Calculated properties

[DFT (PBE)] CdGeCl6, 2D slab, on the lattice of CdSiCl6: ionization energy = 7.73 eV
[PBE+D3(BJ)] tetragonal CuSe (P4/nmm), +0.8% uniaxial strain along [110]: frequency of the lowest Γ-point optical mode (negative values denote imaginary frequencies) = 108.9 1/cm
[PBE+D3(BJ)] monoclinic ordered SnS1.5Se0.5 (Cm), Cm order with 33% unlike pairs: E_form = -0.50 eV/atom
[r2SCAN meta-GGA] trigonal ordered Mg0.25Cd0.5Zn0.25O (P3m1): cell parameter a = 3.404 angstrom, c lattice constant = 11.14 angstrom, density = 5.622 g/cc, average distance from each atom to its closest neighbor = 2.038 angstrom
[PET-OMat-S (machine-learned potential)] monoclinic Mo3Fe3AlGe (Pm), +0.8% biaxial strain in the (010) plane: E_strained − E_unstrained = 1.849 meV/atom, average of the two in-plane principal stresses (tension taken as positive) = 2.599 GPa
[DFT-LDA] scacchite (MnCl2) (R-3m) (remark: not the ground state): calculated electronic band gap = 0.85 eV
[DFT (PBE)] orthorhombic SrCdPCl (Pmm2), on the lattice of CaCdPCl: near-Fermi-level density of states (DOS, window half-width ≈ 0.2 eV) = 0.087 states/eV per atom, Voigt–Reuss–Hill shear modulus = 16.33 GPa, polycrystalline Young's modulus (Hill) = 44.49 GPa, ν_VRH = 0.363, polycrystalline longitudinal sound velocity = 4.080 km/s, polycrystalline shear wave velocity = 1.895 km/s
[DFT (PBE)] BaSrPbSnO6 (I-4): calculated electronic band gap = 0.48 eV
[PET-OMat-S (machine-learned potential)] monoclinic Ga3V3N8 (Pm), +3% uniaxial strain along [001]: E_strained − E_unstrained = 3.901 meV/atom, uniaxial stress (tension positive) = 3.473 GPa
[PBE+D3(BJ)] VW3S2Se6 (Pm): E_form = -0.68 eV/atom
[DFT (PBE)] 2H-CuGaO2, -1.5% biaxial strain in the (0001) plane: calculated electronic band gap = 0.83 eV; vs lab value: unstrained CuGaO2 (phase not stated): optical gap = 3.6 eV (direct absorption edge, at F and L points)
[DFT (PBE)] hexagonal CaInAs (P63/mmc) (remark: doubtful): near-Fermi-level density of states (DOS, window half-width ≈ 0.2 eV) = 0.508 states/eV per atom
[r2SCAN meta-GGA] rhombohedral ordered Cd0.4Hg0.4Zn0.2Te (R3m): cell parameter a = 4.577 angstrom, c lattice constant = 56.23 angstrom, density = 6.492 g/cc, average distance from each atom to its closest neighbor = 2.785 angstrom
[HSE06 hybrid DFT] tetragonal perovskite PbTiO3, -2.4% biaxial strain in the (110) plane: calculated direct band gap = 3.863 eV
[DFT (PBEsol)] tetragonal HfSiO4 (I41md): atomic volume = 10.1 Å³/atom; vs lab value: HfSiO4 (I41/amd): volume = 10.73 Å³/atom (diffraction)
[DFT (PBE)] rhombohedral Li2MgMn3O8 (R-3m), -1.6% biaxial strain in the (0001) plane: atomic volume = 9.8 Å³/atom
[SCAN] monoclinic TiMo2NiGe8 (Pm): near-Fermi-level density of states (DOS, window half-width ≈ 0.4 eV) = 0.344 states/eV per atom
[WC] rhombohedral ordered Cd0.2Hg0.2Zn0.6S (R3m), -1.6% biaxial strain in the (0001) plane: atomic volume = 21.3 Å³/atom
[DFT (PBE)] tetragonal ordered Hf0.25Zr0.5Ti0.25O2 (P-4m2), at 16 GPa: relative volume change = -7.801 %
[SevenNet-l3i5+D3(BJ) (machine-learned potential)] orthorhombic ordered In0.5Ga0.5P0.5Sb0.5 (Pmm2), +2.4% biaxial strain in the (100) plane: frequency of the lowest Γ-point optical mode (negative values denote imaginary frequencies) = 71.45 1/cm
[DFT (PBE)] tetragonal Lu2CuGa8 (P4/mmm): E_form = -0.36 eV/atom
[DFT (PBEsol)] half-Heusler YPtBi: cell parameter a = 6.649 angstrom, density = 11.14 g/cc, average distance from each atom to its closest neighbor = 2.879 angstrom, shortest center-to-vertex distance in the Y coordination polyhedron = 2.879 angstrom, distance from Y to its farthest first-shell neighbor = 2.879 angstrom; vs lab value: a = 6.64 Å (half-Heusler (MgAgAs type), single crystal, X-ray diffraction)
[PET-OMat-S (machine-learned potential)] tetragonal KZn2Al2 (I4/mmm) (remark: doubtful: it relaxed to a cell whose proportions differ from the given one's by over 8%): frequency of the lowest Γ-point optical mode (negative values denote imaginary frequencies) = 47.86 1/cm
[DFT (PBEsol)] tetragonal HfTaCN (P4/mmm): frequency of the lowest Γ-point optical mode (negative values denote imaginary frequencies) = 147.0 1/cm
[DFT (PBEsol)] tetragonal ordered RuGe0.5Si0.5 (P4/mmm): frequency of the lowest Γ-point optical mode (negative values denote imaginary frequencies) = 118.9 1/cm
[MACE-MPA-0 (machine-learned potential)] CuCr4VS8 (F-43m), +1.5% biaxial strain in the (001) plane (remark: not the ground state): atomic volume = 18.1 Å³/atom
[PET-OMat-S (machine-learned potential)] Au5Sb (R32): bulk modulus B = 115 GPa
[DFT (PBE)] MgSn2O3, 2D slab: calculated direct band gap = 2.254 eV
[SevenNet-l3i5 (machine-learned potential)] tetragonal WTeMo2O12 (I4mm), +2% biaxial strain in the (001) plane: atomic volume = 14.9 Å³/atom
[PET-OMAD-S (machine-learned potential)] tetragonal MoTaN2 (P4/mmm) (remark: without LO-TO splitting): highest optical phonon frequency at Γ = 513 1/cm
[optB88-vdW] monoclinic SnAl5 (C2/m) (remark: doubtful): near-Fermi-level density of states (DOS, window half-width ≈ 0.2 eV) = 0.395 states/eV per atom
[DFT (PBE)] tetragonal NiCoPd (I4mm): near-Fermi-level density of states (DOS, window half-width ≈ 0.2 eV) = 1.143 states/eV per atom, mean magnitude of the group velocity on the Fermi surface = 2.925 10⁵ m/s, spin polarization ratio near the Fermi energy = -69.73 %, largest single-site spin moment (m_max) = 1.877 μ_B